Simulation summary

EAM (force field) gives MoFe2Al intermetallic [I4/mmm] (remark: doubtful) an average volume per atom of 13.7 Å^3/atom.
r2SCAN predicts that the lithium beryllium phosphide LiBeP [P4/nmm] has an average volume per atom of 13.0 Å^3/atom. Measurements on it find a volume of 13.15 Å³/atom (diffraction).